formula; space group; system; functional; remark; result; observed
monoclinic ZrSn2GeO8; Pm, #6; -; WC; -; average electron effective mass 0.27 m₀; -
monoclinic HfGeZrTiO8; P2, #3; -; SevenNet-l3i5 (machine-learned potential); -; "isotropic aggregate VS 2.827 km/s; Debye temperature ΘD from the average sound velocity 405.7 K"; -
monoclinic Na4SiGeS4O2; Cm, #8; -; PBE; -; "average O nearest-neighbor distance 1.696 Å; average S nearest-neighbor distance 2.140 Å"; -
Na2LaLuO4; I-4m2; -; HSE06; -; calculated Eg 5.03 eV; -
rhombohedral LaI3; R-3, #148; sheet, 1 monolayer; HSE06@PBE; -; calculated min. direct gap 5.163 eV; -
monoclinic HfTiZr2Si4O16; C2, #5; -; PBE; -; "harmonic average of the effective mass of holes over crystal directions 1.578 m₀; G_VRH 92.66 GPa; VRH-averaged elastic modulus E 243.2 GPa; highest phonon frequency at q = 0 for the cell used in the calculation 887.4 cm⁻¹; mixing energy relative to HfZrSi2O8 and TiZrSi2O8 in the I-4 structure 3.241 meV/atom"; -
rutile TiO2; -; -; PBE; -; enthalpy of formation -3.02 eV atom⁻¹; formation enthalpy -943.9 kJ/mol (298 K, CODATA review of thermochemical data)
orthorhombic Ga2AlP2As; Imm2, #44; -; PBE; doubtful; average electron effective mass 0.33 m₀; -
rhombohedral Ga4Al3As7; R3m, #160; -; r²SCAN; -; "calculated largest energy gap near the Fermi level 1.315 eV; calculated HOMO-LUMO gap 1.315 eV"; -
CuGaAsBr; R3m; (11-20) surface, 4.1 Å film; PBE; -; ionization energy 5.27 eV; -
cubic LiCoSc2; Fm-3m, #225; neutral antisite Sc on the Li sublattice, supercell size: 32 atoms; r²SCAN; -; "average nearest-neighbor outward relaxation at the defect site 0.097 Å; maximum atomic displacement in the host lattice 0.097 Å"; -
tetragonal LaOI; P4/nmm, #129; neutral O monovacancy, supercell size: 24 atoms; SCAN; -; "calculated largest energy gap near the Fermi level 2.726 eV; calculated HOMO-LUMO gap 1.109 eV"; undoped LaOI (P4/nmm): optical gap 4.82 eV (powder, diffuse reflectance edge)
In5GaTe2Se4; -; sheet; PET-OMat-S (machine-learned potential); -; mixing energy relative to isostructural In5GaSe6 and In5GaTe6 sheets 8.763 meV/atom; -
SnSi3O8; Cmmm; Ag substituting for Si (site 2 of 2), 1 in 6; PBEsol+D3(BJ); doubtful; calculated largest energy gap near the Fermi level 2.121 eV; -
SnPtSe4; -; sheet; PBEsol; -; enthalpy of formation -0.37 eV atom⁻¹; -
Ga2TeSe; P3m1; -; LDA; doubtful: the gap is so narrow that the bands may be inverted; harmonic average of the effective mass of holes over crystal directions 0.163 m₀; -
GeCr2SiSe6; -; sheet; PBE; -; EA 4.73 eV; -
tetragonal CdCu2; I4/mmm, #139; -; PBE; -; "density of states within about 0.2 eV of the Fermi energy 0.293 states/eV per atom; Fermi velocity averaged over the Fermi surface 11.20 10⁵ m/s"; -
zinc-blende MgSe (110) surface; -; film 10.5 angstroms in thickness; vdW-DF; -; EA 3.30 eV; -
4H-Ag (0001) surface; -; film 7.0 angstroms in thickness; PBEsol; -; work function Φ 4.73 eV; Ag (Fm-3m): work function 4.7 eV (photoelectric)
monoclinic SnHgSe2; Cm, #8; sheet, N = 3 layers; PBE+D3(BJ); -; average electron effective mass 0.25 m₀; -
ZnO; -; (110) film, thickness ≈ 10 Å; HSE06@PBE; -; calculated min. direct gap 2.699 eV; -
antifluorite Li2Se; Fm-3m; (110) surface, 4.3 Å film; MS2; doubtful: it includes the strain energy of another functional's geometry; surface energy per unit area 0.45 J/m^2; -
rock-salt NbC; Fm-3m; neutral C interstitial, 32-atom cell, Nb-rich; PBE; -; formation enthalpy 6.01 eV; -
AlCu; P63/mmc; Au substituting for Cu, 12.5% Au; PBEsol; -; density of states within about 0.4 eV of the Fermi energy 0.243 states/eV per atom; -
monoclinic Co2InSb (100) surface; P21, #4; film 9.9 angstroms in thickness; PBEsol; -; magnetic moment 0.39 μB per atom; -
orthorhombic Pb4HfNbTi2O12; Amm2, #38; -; PBEsol; -; mean separation ⟨d⟩ between niobium and its 6 closest neighbors 2.004 Å; -
alpha-AuSe; -; substitutional S on the Se site (site 1 of 2), 1-in-12 replacement; r²SCAN+D3(BJ); -; substitution energy E_sub -0.09 eV; -
monoclinic Hf2SnS6; C2/m, #12; sheet, N = 2 layers; PBE+D3(BJ); -; harmonic average of the effective mass of holes over crystal directions 0.438 m₀; -
monoclinic MgCdTeS; Cm, #8; -; HSE06@PBE; -; calculated Eg 2.18 eV; -
orthorhombic Al5PAs4 (100) surface; Imm2, #44; film 6.0 angstroms in thickness; r²SCAN; -; ionization energy 5.61 eV; -
orthorhombic Ni2GeNb (100) surface; Pmmn, #59; film 4.0 angstroms in thickness; PBEsol; -; work function Φ 4.37 eV; -